[r2SCAN+D3(BJ)] 1T-TiS2 (P-3m1): volume per atom = 19 Å^3/atom; vs measured: volume 19.14 Å³/atom (diffraction)
[HSE06] tetragonal Ba4Mg3Zn (P4/mmm): volume per atom = 40 Å^3/atom
[HSE06] rhombohedral K5HBr4 (R-3m): mass per unit volume = 2.488 g/cm³, mean nearest-neighbor separation = 3.233 Å, lattice parameter a = 4.595 Å, length of lattice vector c = 56.52 Å, Br-site bond length averaged over the 6 nearest neighbours = 3.304 Å
[HSE06] monoclinic aluminum niobate (C2/m), shear strain of +3% between the [100] and [010] directions: theoretical smallest valence-to-conduction band gap at the same k-point = 5.463 eV, energy relative to the unstrained structure = 2.171 meV/atom, tangential stress = 1.988 GPa
[PET-OMat-S (machine-learned potential)] cubic TiCoBi (F-43m) (remark: without LO-TO splitting): highest Γ-point phonon frequency = 229 1/cm
[r2SCAN+D3(BJ)] triclinic C8H10N2O6 (P1): volume per atom = 9 Å^3/atom; vs measured: volume 9.63 Å³/atom (293 K, diffraction)
[r2SCAN] monoclinic Fe3Sn4 (C2/m): heat of formation = 0.1 eV atom⁻¹
[r2SCAN] cubic YPd2Bi (Fm-3m): lattice parameter a = 6.900 Å, mass per unit volume = 10.33 g/cm³, mean nearest-neighbor separation = 2.988 Å
[OFR2] tetragonal Lu2SnTe (I-42d), keeping the In2SnTe lattice: theoretical energy gap = 0.4 eV
[rVV10] C20H8S2 (P21/c) (remark: doubtful): electron effective mass = 7.76 m_0
[r2SCAN] orthorhombic Ga2SbAs (Ima2) (remark: doubtful: a label or description may not fit the structure that was computed): heat of formation = -0.2 eV atom⁻¹
[PET-OMat-S (machine-learned potential)] rhombohedral IrCo2CuAl4 (R-3m): lowest zone-center optical phonon frequency (negative if imaginary) = 95.28 1/cm